| Formula | Symmetry | System | experiment | Theory | Remark | Computed band gap E_g [eV] |
|---|---|---|---|---|---|---|
| Hf2Pt2InSb | I-42d | - | - | N12 | - | 0.86 |
| orthorhombic Sc2BiSbO8 | Cmmm | - | - | TM | - | 0.81 |
| orthorhombic ZrPt4Pd intermetallic | Cmcm | (010) surface plane, 5.9 Å thick film | - | HSE | - | 0.00 |
| rhombohedral MnC2O6 | R-3 | - | - | PBEsol+DMFT | - | 2.56 |
| In2ScAgPd2 | I4mm | - | - | GGA-PBEsol | - | 0.00 |
| monoclinic In3GaAl2As5P | Cm | - | - | HSE12s | - | 1.46 |
| trigonal hafnium molybdenum sulfide (HfMo2S6) | P-31m | - | - | r²SCAN+D3(BJ) | - | 0.00 |
| W3SeS5 | Cm | - | - | GFN1-xTB (tight binding) | doubtful: it relaxed to a cell whose proportions differ from the given one's by over 8% | 1.70 |
| tetragonal barium zirconium nitride (BaZrN2) | P4/nmm | (100) surface plane, 4.1 Å thick film | bulk BaZrN2 (P4/nmm): band gap 1.97 eV (polycrystal, optical absorption edge) | HSE12s | - | 1.94 |
| tetragonal strontium scandium arsenide (SrScAs) | P4/nmm | (100) surface plane, 6.4 Å thick film | - | HSE | doubtful | 0.31 |
| Bi2Se2Te | R3m | sheet, 2 layers | bulk Bi2Se2Te (alloy, R-3m): band gap 0.25 eV (ARPES at 10-80 K) | GW (G0W0@PBEsol) | - | 0.80 |
| monoclinic beryllium zinc sulfide (BeZnS2) | Cm | (11-20) surface plane, 3.6 Å thick film | - | r²SCAN | - | 4.32 |
| Y2NBi | - | (100)-oriented film, thickness ≈ 11 Å, indices referred to the ordered cell, La substituted for the outermost Y | - | GGA-PBEsol | - | 0.00 |
| MoPt3Pd3 intermetallic | - | (0001)-oriented film, thickness t ≈ 9 Å (ordered-cell indices) | - | GGA-PBEsol | - | 0.00 |
| orthorhombic Ca3Ag2Zn intermetallic | Cmmm | - | - | rev-vdW-DF2 | - | 0.00 |
| rhombohedral RbInSbH | R3m | - | - | r²SCAN | - | 1.09 |